Computed values

Task: estimate the DFT (PBE) result for Ti2IrNiSi2 (space group P21/m) (+0.75% uniaxial strain along [001]) (remark: doubtful: the average over energy may be far from the value at the Fermi level itself, and can even change the other way).
Answer: average DOS within approximately ±0.4 eV of the Fermi level 0.673 states/eV per atom

Q: What does r2SCAN meta-GGA give for TiSn3S3Se5 (space group P3m1) (+1% biaxial strain in the (0001) plane)?
A: The orientationally averaged effective hole mass (harmonic average) is 0.816 m_0.

Task: estimate the AM05 result for cubic As3 La4 Sb1 (space group Pm-3m).
Answer: bulk modulus K 62 GPa

Task: estimate the DFT (PBE) result for rhombohedral B13 Ge2 (space group R-3m).
Answer: average DOS within approximately ±0.4 eV of the Fermi level 0.132 states/eV per atom

Task: estimate the DFT (PBE) result for tetragonal Ru2 Ti1 W1 (space group P4/mmm).
Answer: E_f -0.25 eV/atom

Q: What does MEAM (force field) give for L12 MnNi3 (-2% uniaxial strain along [111])?
A: The mean atomic volume is 11.2 Å³ per atom.
When unstrained MnNi3 (Pm-3m) is measured, the volume is 11.60 Å³/atom (diffraction).

Task: estimate the CHGNet 0.3.0 (machine-learned potential) result for orthorhombic Ge1 O8 Si2 Sn1 (space group Immm) (+2% uniaxial strain along [100]).
Answer: mean atomic volume 9.6 Å³ per atom

Q: What does HSE06 hybrid DFT give for tetragonal Ba2 O6 Sn1 Ti1 (space group P4mm)?
A: The theoretical minimum direct band gap is 4.212 eV.

Task: estimate the DFT (PBEsol) result for tetragonal Al2 La1 O6 Y1 (space group P4/mmm).
Answer: theoretical minimum direct band gap 3.431 eV

Q: What does DFT (PBE) give for TiNbN2 (space group P4/mmm) (-1.5% biaxial strain in the (001) plane)?
A: The theoretical VBM–CBM gap is 0.00 eV.

Q: What does DFT (PBE) give for RhCo (space group R-3m) (+2% uniaxial strain along [11-20], other dimensions held)?
A: The mean distance to the closest neighbouring atom is 2.616 angstrom, the shortest center-to-vertex distance in the Rh coordination polyhedron is 2.616 angstrom and the d_max from Rh to its first coordination shell is 2.701 angstrom.

Q: What does DFT (PBEsol) give for Mn3CuZn4 (space group Im-3m)?
A: The mean atomic volume is 12.7 Å³ per atom.

Task: estimate the DFT (PBE) result for rhombohedral Sb (space group R-3m) (+3.6% biaxial strain in the (0001) plane, other dimensions held) (remark: doubtful).
Answer: average DOS within approximately ±0.2 eV of the Fermi level 0.060 states/eV per atom

Task: estimate the PET-OMat-S (machine-learned potential) result for tetragonal As1 P1 Ru4 (space group P4mm).
Answer: elastic constant C44 49.24 GPa, Hill-averaged Poisson ratio 0.343, v_L (polycrystal) 5.812 km/s, polycrystalline transverse sound velocity 2.843 km/s and elastic Debye temperature θ_D 391.3 K

Task: estimate the DFT-LDA result for monoclinic Ag3 Cu1 Ni2 Sn2 (space group Pm) (+1% uniaxial strain along [001]) (remark: doubtful: the average over energy may be far from the value at the Fermi level itself, and can even change the other way).
Answer: average DOS within approximately ±0.2 eV of the Fermi level 0.454 states/eV per atom

Task: estimate the DFT (PBEsol) result for wurtzite InAs (space group P63mc) (remark: without LO-TO splitting).
Answer: top zone-centre optical mode 213 cm⁻¹
As measured, InAs (P63mc) has a highest zone-centre phonon of 217.2 cm⁻¹ (nanostructure, 78 K, Raman scattering).